{"formula": "Mn3Sn intermetallic", "sg": "No. 223", "xc": "HSE", "remark": "not the ground state", "volume [Å³/atom]": 18.5, "observed": "Mn3Sn (P63/mmc): volume 15.77 Å³/atom (diffraction)"}
{"formula": "hafnium zirconium gallium antimonide HfZr5GaSb2", "sg": "No. 38", "case": "biaxially strained by -1% in the (001) plane", "xc": "HSE", "volume [Å³/atom]": 21.4}
{"formula": "ZrNiBi intermetallic", "sg": "No. 63", "xc": "r²SCAN+D3(BJ)", "volume [Å³/atom]": 21.6}
{"formula": "C4S6", "sg": "No. 14", "case": "pressurized to 3 GPa", "xc": "r²SCAN+D4", "volume [Å³/atom]": 16.3}
{"formula": "nickel germanate", "sg": "No. 227", "case": "+1.5% uniaxial strain parallel to [110]", "xc": "HSE", "volume [Å³/atom]": 10.0}
{"formula": "titanium oxide Ti4O5", "sg": "No. 87", "case": "biaxially strained by -1% in the (001) plane", "xc": "HSE", "volume [Å³/atom]": 9.7}
{"formula": "Ta2Ni3 intermetallic", "sg": "No. 129", "case": "biaxially strained by +1% in the (001) plane", "xc": "GGA-PBEsol", "volume [Å³/atom]": 13.4}
{"formula": "CaZnGe", "sg": "P63/mmc", "xc": "GGA-PBEsol", "volume [Å³/atom]": 21.0}